## Ba6Al2Te3O18 (Immm)
r2SCAN results
volume per atom: 13.5 Å³/atom

## BaTaN2 (P4/nmm)
r2SCAN+rVV10 results
volume per atom: 16.9 Å³/atom

## Nb6O13 (C2/m)
r2SCAN results
volume per atom: 13.7 Å³/atom

## TaVB2 (Pmc21)
r2SCAN results
volume per atom: 10.2 Å³/atom

## Ti2TaPbC2Sb (P21/m)
r2SCAN results
volume per atom: 17.2 Å³/atom

## Ag2Ru2O7 (Fd-3m)
r2SCAN+U results
volume per atom: 11.7 Å³/atom

## HgBe3Te4 (P63mc)
r2SCAN+rVV10 results
volume per atom: 25.1 Å³/atom

## MgZr8Al2Pb3SnN4 (Pmn21)
r2SCAN results
volume per atom: 18.9 Å³/atom

## Cs2MgSnSe4 (I-42m)
r2SCAN+rVV10 results
volume per atom: 32.4 Å³/atom

## GaAl3Te6 (P-1)
r2SCAN results
volume per atom: 35.0 Å³/atom

## K3O (P63/mcm)
r2SCAN+rVV10 results
volume per atom: 45.9 Å³/atom

## NiTi11O24 (Pmma)
r2SCAN results
volume per atom: 10.3 Å³/atom

## Hf3Pb2B4 (P-6m2)
PBEsol results
volume per atom: 14.9 Å³/atom

## HgBe7Te8 (C2)
r2SCAN+rVV10 results
volume per atom: 23.8 Å³/atom

## PdHf8Sb4Te8 (R-3m)
r2SCAN results
volume per atom: 27.2 Å³/atom

## ThTaN3 (R3m)
r2SCAN results
volume per atom: 13.7 Å³/atom

## Sc10Ru2Sn5 (Cm)
r2SCAN results
volume per atom: 22.2 Å³/atom

## GdZn7TiV15O48 (P1)
r2SCAN results
volume per atom: 11.2 Å³/atom

## LiHg10MoSe4S8 (P1)
r2SCAN+rVV10 results
volume per atom: 26.1 Å³/atom

## RbLiCuAlSnS5 (P2221)
HSE06 results
volume per atom: 22.7 Å³/atom

## ferric molybdate (P-1)
r2SCAN+U+rVV10 results
volume per atom: 14.5 Å³/atom

## LiGaSi2O6 (P21/c)
r2SCAN results
volume per atom: 10.1 Å³/atom
experiment: volume = 10.03 Å³/atom (100 K, diffraction)

## SrNb3O6 (P-6)
r2SCAN results
volume per atom: 14.3 Å³/atom

## RbAgIn2O4 (P-6m2)
r2SCAN results
volume per atom: 15.1 Å³/atom